Calculated properties

According to DFT (PBEsol), EuCo4P3 in P4/mmm (biaxial ε_∥ = -1%, (001) plane) has a net spin moment of 0.85 μ_B/atom.
According to r2SCAN meta-GGA, MgAl2O4 in R3m (-3.6% uniaxial strain along [11-20]) has an electron effective mass m* of 0.44 mₑ.
At the HSE06 hybrid DFT level, BaTi2AlO6 in Cm (-2% uniaxial strain parallel to [001]) shows a net spin moment of 0.10 μ_B/atom.
According to WC, L12 TiIr3 has a V/N of 14.2 Å³ per atom. Experimentally, it has a volume of 14.21 Å³/atom (diffraction).
According to r2SCAN meta-GGA, Ta2Nb4As3Bi3 in Cm (biaxial ε_∥ = -1.5%, (100) plane) has an electronic density of states near the Fermi level (within about 0.4 eV) of 0.406 states/eV per atom, a ΔE vs. the undeformed cell of 7.253 meV per atom and a mean in-plane stress (negative in compression) of -3.728 GPa.
At the r2SCAN meta-GGA level, BaSr3Ca4Bi4S2 in Amm2 shows a formation energy of -1.51 eV per atom.
According to PET-MAD-S 1.6 (machine-learned potential), Ta5Au in C2/m has a V/N of 17.8 Å³ per atom.
According to r2SCAN meta-GGA, HfTi2Zn2Al2 in Cm (Cm ordering, 70% unlike pairs) has a calculated density of 6.700 g/cm³, a mean nearest-neighbour (NN) spacing of 2.648 Å, a unit-cell parameter a of 8.360 Å, a b lattice parameter of 5.810 Å, a lattice parameter c of 9.598 Å and a cell angle beta (conventional cell) of 102.6 °.
At the DFT (PBEsol) level, ordered W0.75Mo0.25O3 in I4mm (biaxial ε_∥ = -2%, (110) plane) shows a V/N of 13.6 Å³ per atom.
According to DFT (PBEsol), GaB3N3P in Amm2 has a V/N of 12.5 Å³ per atom.
At the DFT (PBEsol) level, HfZr2Pd4As4 in Pm (+2.25% strain along [001], no Poisson relaxation) (remark: doubtful: the average over energy may be far from the value at the Fermi level itself, and can even change the other way) shows an electronic density of states near the Fermi level (within about 0.4 eV) of 0.260 states/eV per atom.
At the r2SCAN+D3(BJ) level, ZrP2O6F2 in P-3m1 shows an electron effective mass m* of 1.12 mₑ.
According to DFT (PBEsol), TlCuCdS2 in P2/c has a minimum optical phonon frequency ω_min at the Γ point (imaginary modes negative) of 34.31 1/cm.
At the DFT (PBEsol) level, BaCu2O2 in I41/amd shows a V/N of 16.1 Å³ per atom. As measured, it has a volume of 16.48 Å³/atom (diffraction).
According to HSE06 hybrid DFT, Sn7S2Se2Te3 in C2/m (+3% uniaxial strain parallel to [100]) has a theoretical band-gap energy of 0.00 eV.
According to DFT (PBEsol), Cd3ZnTe2Se2 in Fmm2 (P1 ordering, 67% unlike pairs) has a calculated density of 5.739 g/cm³ and a mean nearest-neighbour (NN) spacing of 2.581 Å.